Calculated properties

Crystal, Symmetry, System, Method, Average volume per atom [Å^3/atom], experiment
Mn8Sb16O33, No. 1, -, r2SCAN+U, 16, -
In2TeO6, P321, -, r2SCAN+rVV10, 12, -
Al2SnO4, No. 40, -, r²SCAN, 14, -
sodium trioxovanadate(V) (NaVO3), No. 60, -, r²SCAN, 14, NaVO3 (Cc): volume 13.74 Å³/atom (diffraction)
KTi6Nb3Pb3Sn2, No. 12, -, r2SCAN+rVV10, 22, -
Na2SiAs2, Ibam, -, r2SCAN+rVV10, 23, -
Pt2CuAl, I4/mmm, -, r2SCAN+rVV10, 14, -
NaCa4GaAs2Te3, No. 14, -, r2SCAN+rVV10, 28, -
PbSnTa2S4, No. 8, NSP calculation, r2SCAN+rVV10, 21, -
Sr14Ni7O27, No. 150, -, r²SCAN, 13, -
Pd3Te, No. 63, -, r²SCAN, 17, -
ScZr4Co2Ni3Sn5, C2, -, r²SCAN, 19, -